Calculated properties

Crystal & Symmetry & Case & Theory & Remark & Volume [Å³ per atom] & observed \\
\hline
HfSiSe & #129 & - & PET-MAD-S 1.6 (machine-learned potential) & - & 18 & volume = 18.27 Å³/atom (diffraction) \\
eta-AuSn$_{4}$ & #68 & - & r²SCAN & - & 25 & AuSn4 (Aea2): volume = 24.84 Å³/atom (diffraction) \\
CdMnTe$_{2}$ & #160 & at 1.5 GPa & PET-OMat-S (machine-learned potential) & - & 33 & - \\
Lu$_{2}$AsBi & #166 & - & MACE-MPA-0 (machine-learned potential) & - & 26 & - \\
GaAlO$_{3}$ & #8 & - & SevenNet-l3i5 (machine-learned potential) & - & 10 & - \\
CGeSi4 & Imm2 & +1.5% uniaxial strain along [100] & SevenNet-l3i5 (machine-learned potential) & doubtful: it relaxed to a cell whose proportions differ from the given one's by over 8% & 17 & - \\
NiSnC & #216 & - & GGA-PBEsol & - & 14 & - \\
Ruddlesden-Popper Sr$_{2}$MoO$_{4}$ & - & +2.4% uniaxial strain along [110] & PET-MAD-S 1.6 (machine-learned potential) & - & 14 & - \\
CdMgBr$_{2}$I$_{2}$ & #25 & - & PBE+D3(BJ) & - & 36 & - \\
AlB$_{5}$N$_{6}$ & #38 & - & GFN1-xTB (tight binding) & doubtful: it relaxed to a cell whose proportions differ from the given one's by over 8% & 11 & - \\
ordered Si$_{0.5}$Ge$_{0.5}$ & #166 & +1% biaxial strain in the (0001) plane & Tersoff (force field) & - & 22 & - \\
Hf$_{2}$RuNi & #123 & - & PET-OMAD-S (machine-learned potential) & - & 16 & - \\
La3Ni2B2N3 & I4/mmm & -1.2% biaxial strain in the (001) plane & MACE-MPA-0 (machine-learned potential) & - & 14 & unstrained La3Ni2B2N3 (I4/mmm): volume = 14.38 Å³/atom (diffraction) \\
Zr$_{2}$Nb$_{3}$C$_{2}$N$_{3}$ & #8 & +3% uniaxial strain along [100] & GGA-PBEsol & - & 11 & - \\
Mo$_{2}$NbN$_{3}$ & #174 & - & MACE-MPA-0 (machine-learned potential) & - & 11 & - \\
Sr$_{2}$ZnS$_{3}$ & #62 & +2.4% biaxial strain in the (001) plane & GGA-PBE & - & 25 & - \\